Simulation summary

ordered Si0.5Ge0.5 [P3m1, no. 156] (at 2 GPa) was studied in GFN1-xTB (tight binding), where its average volume per atom equals 22.6 Å^3/atom.
Within DFT-PBE, ordered Rb1.5K1.5AuO [P-4m2, no. 115] (-2.4% uniaxial strain along [110]) is found to have an average volume per atom of 32.5 Å^3/atom.
Ta2YLaO8 [C2, no. 5] (-0.75% biaxial strain in the (001) plane) was studied in DFT-PBE, where its average volume per atom equals 13.2 Å^3/atom.
Within DFT-PBEsol, Pt2Fe3 [I4/mmm, no. 139] is found to have an average volume per atom of 12.8 Å^3/atom.
Within PET-MAD-S 1.6 (machine-learned potential), NbTaTiN3 [C2, no. 5] is found to have an average volume per atom of 10.3 Å^3/atom.
ordered In0.75Al0.25P0.5Sb0.5 [R3m, no. 160] was studied in DFT-r2SCAN, where its average volume per atom equals 28.8 Å^3/atom.
ordered Sc0.25Al0.75N [P-43m, no. 215] was studied in DFT-PBEsol, where its average volume per atom equals 11.4 Å^3/atom.
Within DFT (LDA), ordered In0.5Ga0.5As0.5Sb0.5 [P3m1, no. 156] (-0.8% biaxial strain in the (10-10) plane) is found to have an average volume per atom of 27.3 Å^3/atom.
Within SevenNet-l3i5 (machine-learned potential), In2GeSiO7 [Cm, no. 8] (+2.4% biaxial strain in the (010) plane) is found to have an average volume per atom of 13.2 Å^3/atom.
hexagonal LiO was studied in DFT-PBEsol, where its average volume per atom equals 8.0 Å^3/atom. In the lab, it shows a volume of 8.47 Å³/atom (diffraction).
NbTiPb2O6 [P4/mmm, no. 123] (-3% uniaxial strain along [110]) was studied in MACE-MPA-0 (machine-learned potential), where its average volume per atom equals 13.2 Å^3/atom.
Zr2PbBaO6 [Cm, no. 8] was studied in DFT-r2SCAN, where its average volume per atom equals 14.8 Å^3/atom.
Within DFT-PBEsol, Zn4CdMgO6 [P3m1, no. 156] is found to have an average volume per atom of 12.5 Å^3/atom.
Within DFT-PBEsol, ordered Cd0.5Zn0.5O [R3m, no. 160] (-1% biaxial strain in the (0001) plane) is found to have an average volume per atom of 13.5 Å^3/atom.
Within DFT-PBE, ordered InP0.625As0.375 [Pm, no. 6] is found to have an average volume per atom of 27.6 Å^3/atom.
Within MACE-MPA-0 (machine-learned potential), ordered Ta0.5Nb0.5As0.5P0.5 [Imm2, no. 44] (at 5 GPa) is found to have an average volume per atom of 16.1 Å^3/atom.
Within PET-OMat-S (machine-learned potential), ZnCoTe2 [P-3m1, no. 164] (+1.5% uniaxial strain along [11-20]) is found to have an average volume per atom of 20.6 Å^3/atom.
Within DFT-PBEsol, MnP-type ZrTe [Pnma, no. 62] is found to have an average volume per atom of 23.6 Å^3/atom. In the lab, ZrTe (Pnma) shows a volume of 24.20 Å³/atom (293 K, diffraction).
Sc3YO6 [R3, no. 146] (+1.6% uniaxial strain along [0001]) was studied in DFT-PBEsol, where its average volume per atom equals 12.7 Å^3/atom.
Within DFT-PBE, defect chalcopyrite Ga2CdTe4 is found to have an average volume per atom of 33.7 Å^3/atom. Measurements on Ga2CdTe4 (I-4) find a volume of 31.32 Å³/atom (diffraction).
Within PET-OMat-S (machine-learned potential), ordered Sn0.25Si0.75O2 [C2, no. 5] (+1% biaxial strain in the (001) plane) is found to have an average volume per atom of 16.6 Å^3/atom.
Within DFT-PBEsol, Ga6P4SbAs [Pm, no. 6] is found to have an average volume per atom of 21.8 Å^3/atom.
Within DFT-PBE, ordered CdS0.25Se0.5Te0.25 [P3m1, no. 156] (-1% biaxial strain in the (0001) plane) is found to have an average volume per atom of 29.8 Å^3/atom.
Within PET-OMat-S (machine-learned potential), HfSn3O8 [P-4m2] is found to have an average volume per atom of 11.8 Å^3/atom.